Experiment gives FePS3 (C2/m) a volume of 19.73 Å³/atom (diffraction).
Q: What does rev-vdW-DF2 give for FePS3 in C2/m (remark: not the ground state)?
A: The V/N is 19 Å3/atom.

Task: estimate the HSE06 hybrid DFT result for Al2 N1 P1 in P-4m2.
Answer: computed E_gap 2.2 eV

Q: What does r2SCAN meta-GGA give for In1 N3 Sc1 Y1 in Imm2?
A: The formation energy from the elements is -1.4 eV per atom.

Q: What does GFN1-xTB (tight binding) give for Al2 Ga1 P3 in P3m1 ((11-20) in-plane biaxial strain of -1%)?
A: The V/N is 21 Å3/atom.